Computed values

- YAgSe$_2$ (P3m1, trigonal): LDA formation energy -1.2 eV atom⁻¹
- ordered W$_{0.5}$Mo$_{0.5}$N (P3m1, trigonal), O$_{N}$ defect (site 4 of 4), 1 in 16: PBE substitution energy E$_{sub}$ -1.0 eV
- CdZnSe2 (R3m), (11-20) surface, 4.1 Å film: revPBE (remark: doubtful: it includes the strain energy of another functional's geometry) surface energy 0.2 J/m2
- rock-salt magnesium monoxide, (110) facet, 6.0 Å film: PBE0@PBE calculated electronic band gap 4.4 eV [expt.: bulk MgO (Fm-3m): band gap 7.7 eV (approximate)]
- TiSiO4 (F-43m), neutral Ti interstitial, 24-atom cell: r2SCAN net spin magnetic moment per cell 2 μB, max. atomic spin moment m$_s$ 1.698 μB
- ZnCl2 (R-3m), sheet, 2 layers: RPBE+D3+U CBM depth below vacuum 2.9 eV
- elemental iron (Fm$\bar{3}$m, cubic): r2SCAN (remark: doubtful) atomic volume 10 Å³ per atom [expt.: volume 11.58 Å³/atom (diffraction)]
- CoAuSe$_4$ (P2$_1$/c, monoclinic), (010) facet, 12.0 Å film: RPBE (remark: doubtful: it includes the strain energy of another functional's geometry) surface energy 0.2 J/m2